Task: estimate the WC result for neutral interstitial H (H_i) in tetragonal LiF (I4/mmm) (+0.5% biaxial strain in the (001) plane, 32-atom supercell).
Answer: calculated largest spacing between adjacent energy levels near the Fermi level 3.357 eV and calculated highest occupied to lowest unoccupied eigenvalue gap 2.311 eV
Measurements on undoped LiF (Fm-3m) find a band gap of 14.2 eV (single crystal, direct).

Q: What does r2SCAN give for a substitutional Al impurity at the Cd site (Al_Cd) in orthorhombic SnCd2O4 (1-in-8 replacement)?
A: The calculated largest spacing between adjacent energy levels near the Fermi level is 0.852 eV and the calculated highest occupied to lowest unoccupied eigenvalue gap is 0.000 eV.

Task: estimate the LDA (VWN) result for Sc3InN4 (Fmmm).
Answer: calculated largest spacing between adjacent energy levels near the Fermi level 0.615 eV and calculated highest occupied to lowest unoccupied eigenvalue gap 0.615 eV

Task: estimate the PBE0@PBE result for a neutral missing Te atom (v_Te) (site 4 of 4) in a sheet of ordered BiSbSe0.5S0.5Te2 (20-atom host supercell).
Answer: calculated largest spacing between adjacent energy levels near the Fermi level 0.980 eV and calculated highest occupied to lowest unoccupied eigenvalue gap 0.980 eV

Task: estimate the PBEsol result for W substituting for Nb in MgTaNbO6 (P-421m) (1 in 4).
Answer: calculated largest spacing between adjacent energy levels near the Fermi level 2.249 eV and calculated highest occupied to lowest unoccupied eigenvalue gap 0.000 eV

Q: What does rVV10 give for a neutral missing Se atom (v_Se) (next to 3 Ge) in monoclinic ordered Sn0.25Ge0.75Te0.25Se0.75 (Pm) (32-atom host supercell)?
A: The calculated largest spacing between adjacent energy levels near the Fermi level is 0.480 eV and the calculated highest occupied to lowest unoccupied eigenvalue gap is 0.480 eV.

Task: estimate the HSEsol result for a substitutional Mg impurity at the In site (Mg_In) in rhombohedral GaAlInYO6 (R3) (1-in-4 replacement).
Answer: calculated largest spacing between adjacent energy levels near the Fermi level 4.463 eV, calculated highest occupied to lowest unoccupied eigenvalue gap 0.114 eV, net spin magnetic moment per cell 1 μ_B and largest on-site spin moment 0.109 μ_B

Task: estimate the r2SCAN result for trigonal Se (P3221) (under +1.6% of biaxial strain in the (0001) plane).
Answer: calculated largest spacing between adjacent energy levels near the Fermi level 0.842 eV and calculated highest occupied to lowest unoccupied eigenvalue gap 0.842 eV
When unstrained Se (P3121) is measured, the band gap is 1.81 eV.

Task: estimate the PBEsol result for a substitutional In impurity at the Ti site (In_Ti) in rutile TiO2 (P4_2/mnm) (doped with 12.5% indium).
Answer: calculated largest spacing between adjacent energy levels near the Fermi level 1.951 eV and calculated highest occupied to lowest unoccupied eigenvalue gap 0.000 eV
In experiments on undoped TiO2 (rutile, P42/mnm), the band gap is 3.0 eV (bulk).

Q: What does PBE give for neutral interstitial H (H_i) in orthorhombic ordered Sn0.5Si0.5O2 (C222_1) (24-atom host supercell)?
A: The calculated largest spacing between adjacent energy levels near the Fermi level is 2.406 eV and the calculated highest occupied to lowest unoccupied eigenvalue gap is 0.000 eV.

Q: What does r2SCAN give for 6H-SiC?
A: The calculated largest spacing between adjacent energy levels near the Fermi level is 2.399 eV and the calculated highest occupied to lowest unoccupied eigenvalue gap is 2.399 eV.
Experiment gives it a band gap of 3.0 eV (6H, 298 K).

Q: What does HSE06 give for SnSi5C6 (P3m1)?
A: The calculated largest spacing between adjacent energy levels near the Fermi level is 1.580 eV and the calculated highest occupied to lowest unoccupied eigenvalue gap is 1.580 eV.

Task: estimate the HSE06@PBE result for trigonal ordered In0.25Ga0.75Se0.75S0.25 (P3m1).
Answer: calculated largest spacing between adjacent energy levels near the Fermi level 1.388 eV and calculated highest occupied to lowest unoccupied eigenvalue gap 1.388 eV

Task: estimate the B3LYP result for a neutral Sn-on-Ge antisite in SnGeO4 (Cmmm) (24-atom cell).
Answer: calculated largest spacing between adjacent energy levels near the Fermi level 3.528 eV and calculated highest occupied to lowest unoccupied eigenvalue gap 3.528 eV

Q: What does PBEsol give for a substitutional I impurity at the S site (I_S) (next to 3 Sn) in rhombohedral Sn3TiS8 (R-3m) (doped with 6.25% iodine)?
A: The calculated largest spacing between adjacent energy levels near the Fermi level is 0.308 eV and the calculated highest occupied to lowest unoccupied eigenvalue gap is 0.000 eV.

Q: What does PBEsol give for trigonal ordered Mg2Ge0.5Si0.5O4 (P3m1)?
A: The calculated largest spacing between adjacent energy levels near the Fermi level is 3.908 eV and the calculated highest occupied to lowest unoccupied eigenvalue gap is 3.908 eV.

Q: What does r2SCAN give for Te substituting for Sb (next to 1 Al and 3 Ga) in GaAl2AsSb2 (P3m1) (1 in 8)?
A: The calculated largest spacing between adjacent energy levels near the Fermi level is 0.472 eV and the calculated highest occupied to lowest unoccupied eigenvalue gap is 0.000 eV.

Task: estimate the HSE06@PBE result for trigonal S (P3_121).
Answer: calculated largest spacing between adjacent energy levels near the Fermi level 3.618 eV and calculated highest occupied to lowest unoccupied eigenvalue gap 3.618 eV
When S (Fddd) is measured, the band gap is 2.65 eV (298 K).

Q: What does PBE give for monoclinic Zn3SeTe2 (Cm)?
A: The calculated largest spacing between adjacent energy levels near the Fermi level is 0.805 eV and the calculated highest occupied to lowest unoccupied eigenvalue gap is 0.805 eV.

Task: estimate the r2SCAN result for neutral interstitial H (H_i) in orthorhombic ZnPt3O6 (Cmmm) (30-atom host supercell).
Answer: calculated largest spacing between adjacent energy levels near the Fermi level 1.132 eV and calculated highest occupied to lowest unoccupied eigenvalue gap 0.000 eV

Q: What does PW91 give for a neutral missing B atom (v_B) in orthorhombic CsBC7 (Amm2) (36-atom host supercell)?
A: The calculated largest spacing between adjacent energy levels near the Fermi level is 0.547 eV and the calculated highest occupied to lowest unoccupied eigenvalue gap is 0.547 eV.

Task: estimate the PBE0 result for a substitutional As impurity at the Te site (As_Te) in trigonal ordered MoS1.5Te0.5 (P3m1) (1-in-4 replacement).
Answer: calculated largest spacing between adjacent energy levels near the Fermi level 0.529 eV and calculated highest occupied to lowest unoccupied eigenvalue gap 0.000 eV

Q: What does PBEsol give for orthorhombic MgKP (Cmme) (ε_biaxial = -4.5%, strain plane (110) in the ordered-cell basis)?
A: The calculated largest spacing between adjacent energy levels near the Fermi level is 1.899 eV and the calculated highest occupied to lowest unoccupied eigenvalue gap is 1.899 eV.

Q: What does HSE06@PBE give for GeC7 (P-43m)?
A: The calculated largest spacing between adjacent energy levels near the Fermi level is 3.460 eV and the calculated highest occupied to lowest unoccupied eigenvalue gap is 3.460 eV.

Task: estimate the TPSS result for a substitutional B impurity at the Al site (B_Al) in trigonal AlGaInN3 (P3m1) (1-in-4 replacement).
Answer: calculated largest spacing between adjacent energy levels near the Fermi level 0.600 eV and calculated highest occupied to lowest unoccupied eigenvalue gap 0.600 eV

Task: estimate the LDA result for orthorhombic Ti2LaKO6 (Amm2).
Answer: calculated largest spacing between adjacent energy levels near the Fermi level 1.997 eV and calculated highest occupied to lowest unoccupied eigenvalue gap 1.997 eV

Q: What does MS2 give for a neutral Mg-on-Be antisite in BeMg2S2Se (P3m1) (24-atom cell)?
A: The calculated largest spacing between adjacent energy levels near the Fermi level is 3.098 eV and the calculated highest occupied to lowest unoccupied eigenvalue gap is 3.098 eV.

Task: estimate the HSE06@PBE result for a neutral missing Br atom (v_Br) (site 4 of 4) in monoclinic ordered Hf0.5Zr0.5Br4 (P2) (30-atom host supercell).
Answer: calculated largest spacing between adjacent energy levels near the Fermi level 2.806 eV, calculated highest occupied to lowest unoccupied eigenvalue gap 1.100 eV, net spin magnetic moment per cell 1 μ_B and largest on-site spin moment 0.305 μ_B

Q: What does HSE06 give for monoclinic SiO2 (C2)?
A: The calculated largest spacing between adjacent energy levels near the Fermi level is 7.524 eV and the calculated highest occupied to lowest unoccupied eigenvalue gap is 7.524 eV.
As measured, SiO2 (amorphous, fused silica) has a band gap of 8.9 eV.

Task: estimate the PBEsol result for a neutral missing Si atom (v_Si) (site 4 of 5) in monoclinic ordered Ge0.5Si2.5N4 (Pm) (28-atom host supercell) (remark: doubtful: the moment doesn't fit the electron count, so bands are partly filled on this k-mesh).
Answer: calculated largest spacing between adjacent energy levels near the Fermi level 2.913 eV and calculated highest occupied to lowest unoccupied eigenvalue gap 0.000 eV

Q: What does HSE06 give for trigonal Zn2MgO3 (P3m1)?
A: The calculated largest spacing between adjacent energy levels near the Fermi level is 2.927 eV and the calculated highest occupied to lowest unoccupied eigenvalue gap is 2.927 eV.
When Zn2MgO3 (alloy, P63mc) is measured, the band gap is 3.99 eV (film, optical transmission).

Q: What does HSE06@PBE give for a substitutional N impurity at the O site (N_O) (next to 2 Hf and 1 Sn) in tetragonal SnHfO4 (I4_1md) (doped with 12.5% nitrogen) (remark: doubtful)?
A: The calculated largest spacing between adjacent energy levels near the Fermi level is 2.258 eV.